First-principles data

[hybrid DFT (HSE06)] RuNiCsCl6 (P312): computed smallest valence-to-conduction band separation at the same k-point = 2.12 eV
[r2SCAN+rVV10] C26H22Ag2F14O4S2 (P-1): computed smallest valence-to-conduction band separation at the same k-point = 3.40 eV
[DFT (r2SCAN)] GdSmO2Se (P3m1) (remark: 4f levels left out): computed smallest valence-to-conduction band separation at the same k-point = 2.74 eV
[hybrid DFT (HSE06)] Magnéli phase V7O13: computed smallest valence-to-conduction band separation at the same k-point = 0.48 eV
[hybrid DFT (HSE06)] Al2Ru (Fddd): computed smallest valence-to-conduction band separation at the same k-point = 1.71 eV, computed Eg^SOC = 0.58 eV [lab value: band gap 0.3 eV (polycrystal, 95% dense, Arrhenius fit of resistivity above 500 K)]
[GW (G₀W₀@r2SCAN)] benitoite-type BaSi4O9: computed smallest valence-to-conduction band separation at the same k-point = 7.87 eV, quasiparticle weight at the valence band maximum = 0.81, quasiparticle residue at the bottom of the conduction band = 0.87, computed Eg^SOC = 7.65 eV, computed smallest same-k valence-to-conduction gap with SOC = 7.87 eV
[r2SCAN+rVV10] KRb4CsSb2 (P-6m2): computed smallest valence-to-conduction band separation at the same k-point = 0.53 eV, computed Eg^SOC = 0.16 eV
[hybrid DFT (HSE06)] BiK3O4 (P-1): computed smallest valence-to-conduction band separation at the same k-point = 2.92 eV, computed Eg^SOC = 2.95 eV, computed smallest same-k valence-to-conduction gap with SOC = 2.95 eV